* AgFeSnSe4 [Imma, orthorhombic], -1% biaxial strain in the (001) plane: DFT-HSE06 max. atomic spin moment ms 1.347 μB
* Co3Al2Se6 [R3, rhombohedral], spins up-up-down: DFT-r2SCAN max. atomic spin moment ms 2.322 μB
* Mg2Ru3O8 [C2/m, monoclinic]: DFT-HSE06 max. atomic spin moment ms 1.361 μB
* U3O8 [Cmmm], started as Cmmm: DFT-PBEsol max. atomic spin moment ms 0.598 μB
* iron antimonate (FeSbO4) [I41/a, tetragonal], at 6 GPa: r²SCAN+rVV10 max. atomic spin moment ms 3.970 μB
* manganese(II) perrhenate (MnRe2O8) [P-3m1, trigonal], +1% biaxial strain in the (0001) plane: DFT-PBEsol (remark: not the ground state) max. atomic spin moment ms 4.666 μB
* FeZnTi2O6 [R3]: DFT-HSE06 max. atomic spin moment ms 3.678 μB
* AgMnS2 [P63/mmc, hexagonal], on the lattice of AgNiS2: PBEsol+SOC max. atomic spin moment ms 2.009 μB, maximum on-site orbital magnetic moment (absolute value) 0.009 μB
* Na2UBr6 [Fm-3m, cubic]: TM max. atomic spin moment ms 2.104 μB
* ErOF [R-3m]: LDA (VWN) max. atomic spin moment ms 2.858 μB
* BaCaMnO4 [I4mm, tetragonal], +1% uniaxial strain along [001]: DFT-r2SCAN max. atomic spin moment ms 2.562 μB
* V2MoS6 [P-1, triclinic], on the lattice of V2MoSe6: DFT-HSE06 max. atomic spin moment ms 1.396 μB
* neptunium trichloride (NpCl3) [P63/m, hexagonal], +1.5% uniaxial strain along [0001]: MS0 max. atomic spin moment ms 3.972 μB, elastic strain energy 0.709 meV/atom, uniaxial stress (tension positive) 0.601 GPa
* CsYMnCl6 [P-31m, trigonal]: DFT-HSE06 max. atomic spin moment ms 4.584 μB, energy relative to the P312 ordering 81.11 meV/atom
* Cu2MnSiSe4 [I-42m]: DFT-PBEsol max. atomic spin moment ms 4.032 μB, mh* (harmonic average over directions) 0.288 m_0
* UBiTe [P4/nmm], +3% biaxial strain in the (001) plane: HISS max. atomic spin moment ms 2.795 μB
* ZrNb2VN4 [P2/m], spins alternating (001) planes: DFT-HSE06 max. atomic spin moment ms 2.217 μB
* La2NiPtO6 [C2/m, monoclinic], spins up-up-down: LMBJ max. atomic spin moment ms 1.737 μB
* calcite-type iron borate, +2% uniaxial strain along [0001]: r²SCAN+rVV10 max. atomic spin moment ms 4.112 μB; vs experiment: unstrained FeBO3 (R-3c): ordered moment 4.7 μB (for Fe, at 77 K)
* Co3CuIn4 [P3m1]: r²SCAN+rVV10 max. atomic spin moment ms 2.043 μB
* Cu3Au-type PtNi3: DFT-r2SCAN max. atomic spin moment ms 0.852 μB
* Cs2CuMnI5Cl [Fmm2, orthorhombic], spins 120° spiral: PBEsol+U max. atomic spin moment ms 3.935 μB, energy relative to the solution from a ferromagnetic initial guess 6.680 meV per Mn atom
* Ba2GdSbO6 [Fm-3m, cubic]: GAM max. atomic spin moment ms 6.737 μB
* NiCO5 [P1, triclinic], spins 90° spiral: rVV10 max. atomic spin moment ms 1.165 μB, energy relative to the FM-initialized state 0.084 meV per Ni atom